## Cs5Cr2Nb3S10 (No. 187)
r²SCAN+rVV10 results
theoretical density: 5.08 g cm⁻³
energy above the lowest-energy combination of other phases: 100 meV per atom
cohesive energy (E_coh): 4.40 eV/atom
DOS at the Fermi level: 0.02 per eV per atom

## V7O8 (I-42m)
r²SCAN+U results
remark: the magnetic order is undecided
site magnetic moment (max.): 2.05 μB
spontaneous magnetization: 0.00 T
magnitude of the spin polarization at the Fermi level: 0.0 %
energy change from FM to the most stable non-FM ordering: -227 meV per magnetic atom

## MgNi(OH)6 (No. 1)
r²SCAN+U+rVV10 results
theoretical density: 3.21 g cm⁻³
energy above the lowest-energy combination of other phases: 48 meV per atom

## Sr3Al2Ge3 (No. 189)
r2SCAN meta-GGA results
volume: 28 A^3/atom

## CsSnS2 (No. 5)
r²SCAN+rVV10 results
theoretical density: 3.71 g cm⁻³
energy above the lowest-energy combination of other phases: 102 meV per atom
cohesive energy (E_coh): 3.51 eV/atom

## Fe3Ir3Ga2 (P4/mmm)
r2SCAN meta-GGA results
theoretical density: 13.85 g cm⁻³
energy above the lowest-energy combination of other phases: 12 meV per atom
cohesive energy (E_coh): 5.44 eV/atom
DOS at the Fermi level: 0.27 per eV per atom

## KCoO2 (No. 92)
r²SCAN+U results
volume: 16 A^3/atom
experiment: KCoO2 (P4/nmm): volume 14.36 Å³/atom (diffraction)

## KCu3S2 (C2/m)
r²SCAN+rVV10 results
theoretical density: 4.68 g cm⁻³
energy above the lowest-energy combination of other phases: 12 meV per atom
cohesive energy (E_coh): 3.82 eV/atom
experiment: density 4.46 g/cm³ (CsAg3S2 type, X-ray density, X-ray diffraction)

## KReN2 (No. 194)
r²SCAN+rVV10 results
shear modulus of elasticity: 119 GPa
E-modulus: 295 GPa

## Y2FeNi6 (No. 166)
r2SCAN meta-GGA results
formation enthalpy: -0.3 eV/atom

## Ba3CoH5 (No. 140)
r2SCAN meta-GGA results
magnetic moment: 0.0 μB/atom

## alpha-Li3AlH6
HSE06 hybrid DFT results
computed band gap Eg: 4.7 eV